Calculations on cubic Nb3Sn with PET-OMat-S (machine-learned potential) yield a formation energy of -0.2 eV/atom. Experiment gives NbSn0.3333 (alloy, Pm-3n) a formation enthalpy of -21.59 kJ/mol (298 K, Knudsen effusion mass spectrometry at high temperature).